Calculations on SnCuAuPd (P-1) with PBEsol yield a lattice constant a of 3.886 Å, a lattice constant b of 3.931 Å, a lattice constant c of 4.176 Å, a density of 12.64 g/cm³, a mean distance to the nearest neighbour of 2.760 Å and a mean distance from Sn to its 12 nearest neighbours of 2.828 Å.
With r2SCAN, we obtain for HfTe (I41md) a lattice constant a of 3.789 Å, a lattice constant c of 13.10 Å, a density of 10.81 g/cm³, a mean distance to the nearest neighbour of 2.891 Å and a mean distance from Te to its 6 nearest neighbours of 2.892 Å.
With HSE06, we obtain for In2CaO4 (Cmcm) a lattice constant a of 3.199 Å, a lattice constant b of 10.56 Å, a lattice constant c of 10.46 Å, a density of 6.276 g/cm³, a mean distance to the nearest neighbour of 2.164 Å and a shortest distance from Ca to its first shell of neighbours of 2.288 Å.
With r2SCAN+D3(BJ), we obtain for ZrS3 (P21/m) (under biaxial strain of -1.2% in the (001) plane) a lattice constant a of 5.072 Å, a lattice constant b of 3.589 Å, a lattice constant c of 9.043 Å, a density of 3.810 g/cm³, a mean distance to the nearest neighbour of 2.329 Å and a shortest distance from Zr to its first shell of neighbours of 2.599 Å. In experiments on ZrS3 (P21/m), a = 5.12, b = 3.62, c = 8.98 Å (powder X-ray diffraction, on the paper's own axes). In experiments on unstrained ZrS3 (monoclinic, P21/m), the density is 3.66 g/cm³ (298 K).
With r2SCAN, we obtain for SnTiO4 (I-4m2) (under biaxial strain of +1.5% in the (001) plane) a lattice constant a of 3.919 Å, a lattice constant c of 10.03 Å, a density of 4.974 g/cm³, a mean distance to the nearest neighbour of 1.995 Å, a shortest distance from Sn to its first shell of neighbours of 2.029 Å and a longest distance from Sn to its first shell of neighbours of 2.099 Å.
Calculations on K2ScSbTe3S (Pm) (+1.2% uniaxial strain along [001]) with r2SCAN yield a lattice constant a of 7.565 Å, a lattice constant b of 4.229 Å, a lattice constant c of 8.424 Å, a density of 4.244 g/cm³, a mean distance to the nearest neighbour of 2.959 Å and a shortest distance from Sb to its first shell of neighbours of 2.899 Å.
With HSE06+D3, we obtain for HfZr3Cl8 (R3m) a lattice constant a of 6.713 Å, a lattice constant c of 19.83 Å, a density of 4.737 g/cm³ and a mean distance to the nearest neighbour of 2.566 Å.
With HSE06, we obtain for HgZn2AsI3 (Pm) a lattice constant a of 7.226 Å, a lattice constant b of 4.481 Å, a lattice constant c of 7.706 Å, a density of 5.237 g/cm³, a mean distance to the nearest neighbour of 2.563 Å and a β of the conventional cell of 90.50 °.
With r2SCAN, we obtain for AlIn2Zr (I-4m2) a lattice constant a of 4.167 Å, a lattice constant c of 9.579 Å, a density of 6.947 g/cm³ and a mean distance to the nearest neighbour of 2.946 Å.
Calculations on cubic perovskite MgCsCl3 (at p = 4 GPa) with r2SCAN yield a lattice constant a of 4.927 Å, a density of 3.659 g/cm³, a mean distance to the nearest neighbour of 2.668 Å, a shortest distance from Mg to its first shell of neighbours of 2.464 Å, a longest distance from Mg to its first shell of neighbours of 2.464 Å and a change in volume of -8.666 %. When MgCsCl3 (hexagonal, CsNiCl3 type, P63/mmc) at ambient pressure is measured, the density is 3.07 g/cm³ (single crystal, directly measured density).
With HSE06, we obtain for Nb2SrO6 (C2/m) a lattice constant a of 9.990 Å, a lattice constant b of 3.857 Å, a lattice constant c of 7.551 Å, a density of 4.641 g/cm³, a mean distance to the nearest neighbour of 1.929 Å and a β of the conventional cell of 114.7 °. Measurements on Nb2SrO6 (monoclinic, P21/c) find a density of 5.11 g/cm³ (298 K).
Calculations on Ir3Si (I4/mcm) with r2SCAN yield a lattice constant a of 5.244 Å, a lattice constant c of 7.978 Å, a density of 18.31 g/cm³, a mean distance to the nearest neighbour of 2.468 Å and a mean distance from Si to its 8 nearest neighbours of 2.519 Å. In the lab, it shows a = 5.222, c = 7.934 Å (SeTl type) and a density of 18.511 g/cm³ (X-ray).
Calculations on InHf2N (P63/mmc) with r2SCAN yield a lattice constant a of 3.235 Å, a lattice constant c of 14.77 Å, a density of 12.05 g/cm³, a mean distance to the nearest neighbour of 2.454 Å, a shortest distance from Hf to its first shell of neighbours of 2.247 Å and a longest distance from Hf to its first shell of neighbours of 2.247 Å. Experiment gives InHf2N (P63/mmc) c = 14.74 Å (Cr2AlC type).
Calculations on PdF3 (R-3c) with r2SCAN (remark: doubtful) yield a lattice constant a of 5.091 Å. Experimentally, it has a = 5.009, c = 14.118 Å (diffraction).
Calculations on Na3LaO3 (Pm-3m) with r2SCAN yield a lattice constant a of 4.857 Å, a density of 3.708 g/cm³ and a mean distance to the nearest neighbour of 2.429 Å.
Calculations on NbTa2VC4 (Pmmm) with PBEsol yield a lattice constant a of 3.097 Å, a lattice constant b of 4.385 Å, a lattice constant c of 6.179 Å, a density of 10.96 g/cm³ and a mean distance to the nearest neighbour of 2.164 Å.
With r2SCAN, we obtain for Ru2Ga3 (I4/mmm) a lattice constant a of 3.110 Å, a lattice constant c of 14.24 Å, a density of 9.914 g/cm³, a mean distance to the nearest neighbour of 2.576 Å, a shortest distance from Ru to its first shell of neighbours of 2.554 Å and a longest distance from Ru to its first shell of neighbours of 3.110 Å.
Calculations on NaNO2 (Imm2) with PBEsol yield a lattice constant a of 3.547 Å, a lattice constant b of 5.418 Å, a lattice constant c of 5.522 Å, a density of 2.159 g/cm³, a mean distance to the nearest neighbour of 1.566 Å and a shortest distance from O to its first shell of neighbours of 1.267 Å. Experiment gives it a = 3.518, b = 5.382, c = 5.535 Å (120 K, on the paper's own axes) and a density of 2.17 g/cm³ (293 K, from specific gravity).
With r2SCAN, we obtain for ordered Sn1.5GeSi0.5N4 (R3m) (at p = 3 GPa) a lattice constant a of 6.030 Å, a lattice constant c of 14.74 Å, a density of 6.884 g/cm³, a mean distance to the nearest neighbour of 1.920 Å, a shortest distance from N to its first shell of neighbours of 1.776 Å and a longest distance from N to its first shell of neighbours of 2.135 Å.
Calculations on Zr3MgN (Pmmm) (at p = 4 GPa) with r2SCAN yield a lattice constant a of 3.289 Å, a lattice constant b of 4.388 Å, a lattice constant c of 6.391 Å, a density of 5.617 g/cm³, a mean distance to the nearest neighbour of 2.411 Å and a shortest distance from Zr to its first shell of neighbours of 2.194 Å.
With rVV10, we obtain for AsF4 (P1) (at p = 4.5 GPa) a lattice constant a of 4.575 Å, a lattice constant b of 4.515 Å, a lattice constant c of 6.377 Å, a density of 4.180 g/cm³, a mean distance to the nearest neighbour of 1.766 Å and a shortest distance from As to its first shell of neighbours of 1.731 Å.
With r2SCAN, we obtain for Ga3IrLa (Fmm2) a lattice constant a of 6.153 Å, a lattice constant b of 6.163 Å, a lattice constant c of 10.50 Å, a density of 9.016 g/cm³, a mean distance to the nearest neighbour of 2.618 Å and a mean distance from La to its 16 nearest neighbours of 3.363 Å.
Calculations on ordered Sc0.4In0.2Al0.4N (C2/m) (under biaxial strain of +1% in the (001) plane) with r2SCAN yield a lattice constant a of 10.25 Å, a lattice constant b of 3.138 Å, a lattice constant c of 7.625 Å, a density of 5.152 g/cm³, a mean distance to the nearest neighbour of 2.085 Å and a shortest distance from N to its first shell of neighbours of 2.031 Å.
With r2SCAN, we obtain for ordered Mg0.25Hg0.75Se0.5Te0.5 (Cmm2) a lattice constant a of 8.974 Å, a lattice constant b of 8.983 Å, a lattice constant c of 6.309 Å, a density of 6.786 g/cm³ and a mean distance to the nearest neighbour of 2.685 Å.
With r2SCAN, we obtain for beta-Ga2O3 (C2/m) (at p = 5 GPa) a lattice constant a of 12.13 Å, a lattice constant b of 3.025 Å, a lattice constant c of 5.789 Å, a density of 6.037 g/cm³, a mean distance to the nearest neighbour of 1.854 Å and a shortest distance from Ga to its first shell of neighbours of 1.828 Å. In experiments on Ga2O3 (C2/m), a = 4.982, c = 13.433 Å (298 K, on the paper's own axes). In experiments on Ga2O3 (beta, C2/m) at ambient pressure, the density is 5.88 g/cm³.
With r2SCAN, we obtain for BaMgPF (P4/nmm) a lattice constant a of 4.319 Å, a lattice constant c of 9.519 Å, a density of 3.958 g/cm³ and a mean distance to the nearest neighbour of 2.620 Å. Experimentally, it has a = 4.31, c = 9.503 Å (LaOAgS-type (1111) tetragonal, 293 K, powder XRD).
Calculations on φ-AgIn2 (I4/mcm) (at 0.5 GPa) with r2SCAN yield a lattice constant a of 6.836 Å, a lattice constant c of 5.718 Å, a density of 8.390 g/cm³, a mean distance to the nearest neighbour of 2.922 Å, a shortest distance from In to its first shell of neighbours of 2.954 Å and a longest distance from In to its first shell of neighbours of 2.998 Å. In experiments on AgIn2 (I4/mcm) at ambient pressure, a = 6.881, c = 5.62 Å (diffraction).
With r2SCAN+D3(BJ), we obtain for 1T-HfS2 (P-3m1) a lattice constant a of 3.620 Å, a lattice constant c of 5.864 Å, a density of 6.054 g/cm³, a mean distance to the nearest neighbour of 2.534 Å and a mean distance from S to its 3 nearest neighbours of 2.534 Å. In the lab, HfS2 (P-3m1) shows a = 3.635 Å (CdI2 type) and a density of 6.03 g/cm³.
Calculations on Tl3H2F (Immm) (at p = 1.5 GPa) with r2SCAN yield a lattice constant a of 3.754 Å, a density of 9.127 g/cm³, a mean distance to the nearest neighbour of 2.629 Å and a mean distance from the Tl site to its 6 nearest neighbours of 2.681 Å.
With r2SCAN, we obtain for SnCoMn2 (F-43m) (under biaxial strain of -2% in the (111) plane) a lattice constant a of 6.159 Å, a density of 8.182 g/cm³, a mean distance to the nearest neighbour of 2.634 Å, a shortest distance from Sn to its first shell of neighbours of 2.651 Å, a longest distance from Sn to its first shell of neighbours of 2.715 Å and a strain normal to the (111) plane of 1.784 %. Measurements on unstrained SnCoMn2 (F-43m) find a = 6.059 Å (polycrystal, powder XRD).
With HSE06, we obtain for ordered Mg0.25Cd0.5Hg0.25Se (I-42m) (under biaxial strain of -2.4% in the (001) plane) a lattice constant a of 5.949 Å, a lattice constant c of 12.63 Å, a density of 5.688 g/cm³, a mean distance to the nearest neighbour of 2.599 Å, a shortest distance from Cd to its first shell of neighbours of 2.645 Å and a longest distance from Cd to its first shell of neighbours of 2.645 Å.
Calculations on BaIrSiO6 (P312) with r2SCAN (remark: doubtful) yield a lattice constant a of 4.977 Å and a lattice constant c of 5.807 Å.